O6SnSr2Ti in P4/mmm, no. 123, under 2.5 GPa by GGA-PBEsol → computed min. direct gap 3.085 eV
ordered SnS1.5Se0.5 in Pm, no. 6, under biaxial strain of +3% in the (100) plane by GW (G0W0 from PBEsol) → computed min. direct gap 1.176 eV
t-HfO2 by HSE03 → computed min. direct gap 6.136 eV; vs experimental value: HfO2 (phase not stated): smallest direct gap 5.9 eV
Al2BaO6Sn in R32, no. 155 by HSE06@PBE → computed min. direct gap 1.727 eV
HfPtS4 in P3m1, no. 156 by GW (G0W0 from PBE) → computed min. direct gap 2.252 eV
ordered SrHf0.5Zr0.5O3 in I4/m, no. 87, (001)-plane biaxial strain: -1.5%, cell clamped out of plane by HSE06@PBE → computed min. direct gap 5.820 eV
GeSe, 2D sheet by HSE06 → computed min. direct gap 1.256 eV
KLiH2S2 in P-4m2, at 16 GPa by PBE0 → computed min. direct gap 3.731 eV
Cu2HfMgO4 in P-3m1, no. 164, in the unit cell of Cu2CdHfO4 by HSE06 → computed min. direct gap 0.633 eV
AlIn2P3 in P3m1, no. 156, uniaxial strain ∥ [0001]: +1.6% by HSE06 → computed min. direct gap 1.770 eV
BaI2LuP in P-6m2, no. 187, under 6 GPa by vdW-DF-cx+U → computed min. direct gap 0.602 eV
cuprite (Cu2O), uniaxial strain ∥ [111]: -3% by LDA (VWN) → computed min. direct gap 0.567 eV; vs experimental value: unstrained Cu2O (Pn-3m): band gap 2.2 eV (direct)
ordered Mg0.5Cd0.5S0.5Se0.5 in Pmm2, no. 25 by LDA → computed min. direct gap 1.438 eV
CuGaO6Si2 in C2/c, no. 15, in the unit cell of CuAlSi2O6 by HSE06 → computed min. direct gap 3.935 eV
Cd2Te3Zn in I-4m2, no. 119 by HSE06@PBE → computed min. direct gap 1.610 eV
AuNbO7Se2 in Cmcm, no. 63, in the unit cell of AgSe2NbO7 by LDA+U → computed min. direct gap 0.405 eV
HfSTe, 2D sheet, biaxially strained in plane by -1% by r²SCAN (remark: doubtful: the gap is so narrow that the bands may be crossed or inverted) → computed min. direct gap 0.833 eV
MgZnCl4 in P-4m2, +2% uniaxial strain along [110] by GW (G0W0 from PBE) → computed min. direct gap 6.690 eV
ordered Sc0.5In0.5N in R-3m, no. 166 by HSE03 → computed min. direct gap 3.539 eV
Sr2TiZrO6 in P4/mmm by GLLB-SC → computed min. direct gap 4.844 eV
zincblende CGe in F-43m, no. 216, (001)-plane biaxial strain: +2%, cell clamped out of plane by GW (G0W0 from PBE) → computed min. direct gap 3.662 eV
CdS, 2D sheet by HSE06@PBE → computed min. direct gap 3.198 eV
ordered PbZr0.5Hf0.5O3 in R3m, no. 160 by GGA-PBE → computed min. direct gap 3.066 eV
MgZn3S4 in R3m by GGA-PBEsol → computed min. direct gap 2.191 eV; vs experimental value: Zn0.75Mg0.25S (alloy, P63mc): band gap 3.95 eV (film, 300 K, optical transmission)